Calculated properties

compound; space group; functional; computed bandgap energy [eV]; experiment
ordered In0.2Al0.8N; Cmc21, No. 36; hybrid DFT (HSE06); 4.2; In0.2Al0.8N (alloy, P63mc): band gap = 4.44 eV (film, in the basal plane, 300 K, spectroscopic ellipsometry)
Cu2Hg3Ga2S2Cl6; P-1, No. 2; DD-r²SCANH with spin-orbit coupling; 3.2; -
K5AlO4; P21/c; hybrid DFT (HSE06); 3.7; -
BeZn3Al4Sb4Te4; R3m, No. 160; r²SCAN+rVV10; 1.7; -
Mg2Ir; I4/mmm; rev-vdW-DF2; 0.0; -
MgBe3O4; Pmn21; DFT (r2SCAN); 6.7; -
Al4Si3O12; I-43d, No. 220; hybrid DFT (HSE06); 5.7; -
KTl2Cl3; Cmmm; DFT (r2SCAN); 3.0; -
MgAl2Ti3O10; Cm, No. 8; hybrid DFT (HSE06); 4.3; -
InSbSi2Te6; R3, No. 146; hybrid DFT (HSE06); 1.0; -
NaYSnTe3; C2/m; hybrid DFT (HSE06); 0.8; -
BaNbF7; P21/m; hybrid DFT (HSE06); 7.0; -